{"compound": "CrB-type SrSi", "space_group": "Cmcm", "method": "DFT-r2SCAN", "remark": "doubtful", "mean Fermi speed [10⁵ m/s]": 3.852}
{"compound": "chalcopyrite magnesium silicon nitride", "space_group": "I4̄2d, no. 122", "method": "GW (G0W0 from HSE06)", "calculated smallest valence-to-conduction band gap at the same k-point [eV]": 5.428, "experiment": "MgSiN2 (Pna21): smallest direct gap = 6.35 eV (film, optical transmittance)"}
{"compound": "AgBSe₂", "space_group": "C2/m, no. 12", "method": "DFT-PBEsol", "K0 [GPa]": 49}
{"compound": "La₆SbAs₃Se₂", "space_group": "C2, no. 5", "system": "same cell size and shape as Y₆SbAs₃Se₂", "method": "vdW-DF2", "DOS within ~0.4 eV of EF [states/eV per atom]": 0.356}
{"compound": "ditungsten nitride", "space_group": "P6₃/mmc, no. 194", "system": "+4.5% (101̄0) biaxial strain", "method": "DFT-PBEsol", "volume per atom [A^3/atom]": 12.5}
{"compound": "Fe2Co", "space_group": "I4/mmm", "system": "at 16 GPa", "method": "DFT-r2SCAN", "wavenumber of the lowest-lying optical phonon at the Brillouin zone centre (negative if imaginary) [cm⁻¹]": 275.4}
{"compound": "Sc₃Ni₂Zn", "space_group": "P4/mmm, no. 123", "system": "-1.2% (100) biaxial strain", "method": "BLYP", "volume per atom [A^3/atom]": 16.9}
{"compound": "ZrNiCuSi₂", "space_group": "I4̄m2, no. 119", "method": "DFT-r2SCAN", "ρab (phonon-limited, 300 K) [μΩ-cm]": 12.30, "ρph(300 K) along c [μΩ-cm]": 12.40, "electron-phonon coupling constant λ": 0.176, "conduction-electron mean free path at 300 K [nm]": 14.56}
{"compound": "ScPt2", "space_group": "I4/mmm", "method": "MS-B86bl", "calculated bandgap energy [eV]": 0.00, "experiment": "ScPt2 (Laves, Fd-3m): band gap = 0 eV (a metal, no gap)"}
{"compound": "rubidium hexafluorotantalate", "space_group": "Fm3̄m, no. 225", "method": "DFT-HSE06", "calculated smallest valence-to-conduction band gap at the same k-point [eV]": 8.720}
{"compound": "SrAg₂SiSTe₃", "space_group": "Cm, no. 8", "method": "DFT-HSE06", "calculated bandgap energy [eV]": 1.92}
{"compound": "Ti₂NbMo₅", "space_group": "C2/m, no. 12", "method": "DFT-PBEsol", "elastic Debye temperature θD [K]": 377.9}
{"compound": "L12 Pt3In", "space_group": "Pm-3m", "method": "DFT (LDA)", "remark": "without LO-TO splitting", "highest phonon wavenumber at q = 0 (without LO–TO splitting) [cm⁻¹]": 192}
{"compound": "LuCuSi", "space_group": "P63mc", "system": "+3% biaxial strain in the (0001) plane", "method": "PET-OMat-S (machine-learned potential)", "volume per atom [A^3/atom]": 17.7, "experiment": "unstrained LuCuSi (P63/mmc): volume = 17.33 Å³/atom (diffraction)"}
{"compound": "wurtzite mercury telluride", "space_group": "P6₃mc, no. 186", "method": "CAM-B3LYP", "calculated smallest valence-to-conduction band gap at the same k-point [eV]": 2.078, "experiment": "HgTe (F-43m): band gap = 0 eV (a semimetal, at an unstated temperature)"}
{"compound": "W", "space_group": "Pm-3n", "method": "DFT-HSE06", "remark": "without LO-TO splitting", "highest phonon wavenumber at q = 0 (without LO–TO splitting) [cm⁻¹]": 249}
{"compound": "TeAsBr", "space_group": "P3m1, no. 156", "method": "BEEF-vdW", "volume per atom [A^3/atom]": 31.7}
{"compound": "Nb11Os", "space_group": "Immm", "system": "at 6 GPa", "method": "DFT-r2SCAN", "wavenumber of the lowest-lying optical phonon at the Brillouin zone centre (negative if imaginary) [cm⁻¹]": 117.8}
{"compound": "PbSnSe₂", "space_group": "P4/mmm, no. 123", "system": "-0.8% (001) biaxial strain", "method": "DFT-r2SCAN", "volume per atom [A^3/atom]": 28.0}
{"compound": "Ta₂AgBr₁₂", "space_group": "P1̄, no. 2", "method": "DFT (LDA)", "remark": "doubtful: it includes the strain energy of another functional's geometry", "ΔEf [eV atom⁻¹]": -1.07}
{"compound": "CsKRb₃F₅", "space_group": "Cm, no. 8", "method": "PET-MAD-S 1.6+D3(BJ) (machine-learned potential)", "ΔEf [eV atom⁻¹]": -2.95}
{"compound": "SrPtO₃", "space_group": "P6₃22, no. 182", "method": "DFT-r2SCAN", "volume per atom [A^3/atom]": 15.4}
{"compound": "Cd₃Mn₂SeTe₄", "space_group": "I4̄m2, no. 119", "method": "r2SCAN+rVV10", "remark": "not the ground state", "net spin moment [μ_B/atom]": 1.00}
{"compound": "CaIn₃Zn", "space_group": "I4mm, no. 107", "method": "BEEF-vdW", "volume per atom [A^3/atom]": 26.7}